Simulation summary

Compound & Space group & System & observed & Functional & Remark & Result \\
\hline
Zr$_{6}$WPd & I4/mmm, #139 & - & - & mBEEF & - & electronic DOS in a window of about ±0.2 eV centered on the Fermi energy 1.117 states/eV per atom \\
cubic perovskite SrSiO$_{3}$ & - & -1.5% biaxial strain parallel to (001) & unstrained SrSiO3 (C2/c): volume = 14.92 Å³/atom (293 K, diffraction) & DFT (LDA) & - & atomic volume 9.4 Å^3/atom \\
HfPt2 & I4/mmm & - & - & PET-OMAD-S (machine-learned potential) & - & atomic volume 16.8 Å^3/atom \\
Ta5Mn4Rh & P4/mmm & - & - & DFT (r2SCAN) & - & C44 93.51 GPa; VRH Poisson's ratio 0.335; v$_{L}$ (polycrystal) 5.172 km s⁻¹; speed of sound (shear waves, polycrystal) 2.576 km s⁻¹; Debye characteristic temperature from elastic data 353.2 K \\
Ga$_{4}$AlN$_{2}$As$_{3}$ & R3m, #160 & - & - & AM05 & doubtful: it includes the strain energy of another functional's geometry & formation energy from the elements -0.16 eV atom⁻¹ \\
HfSSe & Pm & - & - & SevenNet-0 (machine-learned potential) & doubtful: it includes the strain energy of another functional's geometry & formation energy from the elements -1.46 eV atom⁻¹ \\
SrBiF$_{6}$ & R$\bar{3}$m, #166 & under 8 GPa & - & DFT-PBEsol & - & electronic DOS in a window of about ±0.2 eV centered on the Fermi energy 0.323 states/eV per atom \\
RbMgBiCl$_{6}$ & P312, #149 & under 1.5 GPa & - & DFT (r2SCAN) & - & energy at which optical absorption first reaches 10 per micrometre 4.549 eV; power reflection coefficient at 589 nm 9.788 %; index of refraction at 589 nm 1.911; k at 589 nm 0.000; index of refraction at 193 nm 1.246; k at 193 nm 1.226 \\
Co4AsP3Se4 & Cm & on the lattice of Co4AsP3S4 & - & DFT (r2SCAN) & - & calculated E$_{gap}$ 0.00 eV \\
Sr$_{2}$AlNbO$_{6}$ & P4/mmm, #123 & +1% [001] uniaxial strain & - & hybrid DFT (HSE06) & - & length of lattice vector a 3.910 Å; c lattice constant 7.869 Å; density 5.398 g/cm3; mean NN distance 2.082 Å; shortest Nb–X distance (X in the first shell) 1.953 Å; maximum first-shell Nb–neighbour separation r$_{max}$ 1.955 Å \\
LiVPtZn & F$\bar{4}$3m, #216 & with the lattice vectors of LiNbPtZn & - & DFT (r2SCAN) & - & K$_{0}$ 101 GPa \\
LaCuF$_{6}$ & R$\bar{3}$m, #166 & - & - & SevenNet-l3i5+D3(BJ) (machine-learned potential) & without LO-TO splitting & highest-frequency Γ mode without LO–TO splitting 522 cm^-1 \\